Task: estimate the optB88-vdW result for LiYRhSb (space group F-43m).
Answer: calculated bandgap energy 0.68 eV

Task: estimate the rSCAN result for YSc2 (space group R-3m, #166).
Answer: formation energy per atom 0.05 eV atom⁻¹

Task: estimate the DFT-r2SCAN result for Ti3Te (space group P6_3/mmc, #194).
Answer: density ρ 6.422 g/cc, mean NN distance 2.825 angstrom, lattice constant a 5.780 angstrom, c lattice constant 4.847 angstrom and smallest separation between any titanium atom and another atom 2.803 angstrom

Task: estimate the DFT-PBEsol result for Na4BrF3 (space group Pm-3m, #221).
Answer: formation energy per atom -2.24 eV atom⁻¹

Task: estimate the HSE12s result for HfNiAs (space group P6_3/mmc, #194).
Answer: DOS near EF (about ±0.2 eV) 0.469 states/eV per atom

Q: What does DFT-r2SCAN give for ScPS2 (space group Cm, #8) (remark: without LO-TO splitting)?
A: The highest optical phonon frequency at Γ is 462 cm^-1.

Task: estimate the DFT (LDA) result for Cu2ZrAs2 (space group P-3m1, #164).
Answer: DOS near EF (about ±0.2 eV) 0.171 states/eV per atom

Task: estimate the RPA@r2SCAN result for AuAg (space group Pmma) (remark: doubtful: it includes the strain energy of another functional's geometry).
Answer: formation energy per atom -0.05 eV atom⁻¹
Experiment gives Ag0.5Au0.5 (alloy, Fm-3m) a formation enthalpy of -0.95 kcal/mol (solid solution).

Q: What does DFT-PBEsol give for Cd2Si2PSbAs2 (space group C2, #5) (ε = +2% along [010], all other strain components zero)?
A: The min. optical phonon freq. at Γ (imag. as negative) is 46.29 cm^-1.

Task: estimate the DFT-PBEsol result for Rb2I2Br3Cl (space group R3m).
Answer: calculated bandgap energy 1.73 eV

Task: estimate the r2SCAN+D3(BJ)-ATM+SOC result for Pt2Cu3Ag3 (space group Fmmm, #69).
Answer: V/N 14.5 Å3/atom

Q: What does DFT-PBEsol give for B7P3As2Sb2 (space group R3m, #160)?
A: The isotropic shear modulus μ (Hill approximation) is 120.0 GPa, the Young's modulus (Voigt–Reuss–Hill average) is 278.5 GPa, the C11 is 305.8 GPa, the C12 is 55.75 GPa, the C13 is 42.44 GPa and the C33 is 339.7 GPa.

Q: What does PBEsol+D3(BJ) give for Ba2BeN2 (space group I4/mmm, #139) (uniaxial [100] strain of -0.75%)?
A: The calculated bandgap energy is 0.55 eV.

Q: What does DFT-PBEsol give for GaAl6N3P4 (space group R3m, #160)?
A: The formation energy per atom is -0.53 eV atom⁻¹.

Task: estimate the r2SCAN+rVV10 result for Cs2KRbS2 (space group P-4m2, #115).
Answer: V/N 40.2 Å3/atom

Task: estimate the SevenNet-0+D3(BJ) (machine-learned potential) result for CaTaNO2 (space group P4mm, #99) (remark: doubtful: it relaxed to a cell whose proportions differ from the given one's by over 8%).
Answer: isotropic shear modulus μ (Hill approximation) 58.06 GPa, Young's modulus (Voigt–Reuss–Hill average) 154.3 GPa, C11 324.9 GPa, C12 74.34 GPa, C13 112.4 GPa and C33 162.5 GPa

Task: estimate the BEEF-vdW result for In2Te5(I) (space group Cc, #9).
Answer: me* 0.24 m_0

Task: estimate the DFT-HSE06 result for BaSrSe2O8 (space group R-3, #148).
Answer: C13 30.01 GPa, C33 45.02 GPa, C44 28.34 GPa, polycrystalline Poisson's ratio ν (Hill average) 0.308, aggregate compressional wave velocity VP 3.809 km/s and transverse sound velocity vt of the polycrystalline aggregate 2.008 km/s

Task: estimate the vdW-DF-cx result for monoclinic wolframite-type CuWO4 (space group P2/c, #13) (+3% biaxial strain parallel to (010), zero out-of-plane strain) (remark: not the ground state; doubtful: the run may have ended in a false, metastable or unconverged electronic or spin state).
Answer: magnetic moment 0.00 Bohr magnetons per atom

Q: What does DFT-r2SCAN give for ilmenite-type NaMnCl3 (+3% biaxial strain parallel to (11-20), zero out-of-plane strain)?
A: The largest atomic spin magnetic moment is 4.593 Bohr magnetons, the strain energy per atom is 8.316 meV/atom and the mean in-plane stress σ∥ (positive = tensile) is 1.775 GPa.

Q: What does DFT-PBEsol give for IrPdO4 (space group Cmmm, #65) ((001)-plane biaxial strain: +1.5%) (remark: doubtful)?
A: The V/N is 10.9 Å3/atom.

Q: What does DFT-r2SCAN give for Ca2AuSi (space group Fm-3m, #225)?
A: The DOS near EF (about ±0.2 eV) is 0.459 states/eV per atom, the average electron speed at the Fermi level is 6.192 10⁵ m/s, the direction-averaged Drude plasma frequency is 4.888 eV and the direction-averaged ρλ is 15.32 10⁻¹⁶ Ω m².

Task: estimate the SOGGA result for CoAlO3 (space group R-3).
Answer: V/N 8.5 Å3/atom

Task: estimate the PET-OMat-S (machine-learned potential) result for Ti2CuGe (space group P4/mmm) (-1% biaxial strain in the (001) plane).
Answer: V/N 14.8 Å3/atom

Task: estimate the vdW-DF-cx result for AgCu (space group Pm-3m, #221).
Answer: V/N 14.3 Å3/atom

Q: What does DFT-HSE06 give for MgZnO2 (space group Pmmn, #59) ((100)-plane biaxial strain: -0.75%)?
A: The calculated direct band gap is 4.874 eV.
In experiments on MgZnO2 (alloy, P63mc), the band gap is 4.5 eV (film).

Q: What does optPBE-vdW give for AuCu5Sn2 (space group I4/mmm, #139)?
A: The DOS near EF (about ±0.2 eV) is 0.331 states/eV per atom.

Task: estimate the PET-MAD-S 1.6 (machine-learned potential) result for Cd5HgTe6 (space group P3m1, #156).
Answer: min. optical phonon freq. at Γ (imag. as negative) 17.07 cm^-1, isotropic average of the lattice thermal conductivity tensor at 300 K 2.203 W m-1 K-1, phonon thermal conductivity κph in the plane normal to c at 300 K 2.207 W m-1 K-1, phonon thermal conductivity along the c-axis at 300 K 2.195 W m-1 K-1 and direction-averaged lattice contribution to the thermal conductivity at 300 K with every element isotopically pure 2.226 W m-1 K-1

Task: estimate the r2SCAN+D3(BJ) result for Se4I4BrCl3 (space group P1, #1).
Answer: harmonic average of the effective mass of holes over crystal directions 0.842 m_0, highest Γ-point phonon frequency of the simulation cell 364.2 cm^-1 and ΔE_mix vs. P1 SeICl and P1 SeIBr 0.317 meV/atom

Q: What does HSE06+D3(BJ) give for GaBr2Cl (space group P1, #1)?
A: The calculated direct band gap is 4.212 eV.

Task: estimate the vdW-DF2 result for TaVMoIr (space group F-43m, #216).
Answer: formation energy per atom -0.32 eV atom⁻¹

Task: estimate the DFT-r2SCAN result for CdHgZn2Se4 (space group P3m1, #156) (sheared by +2.25% between the [11-20] and [1-100] axes).
Answer: min. optical phonon freq. at Γ (imag. as negative) 20.24 cm^-1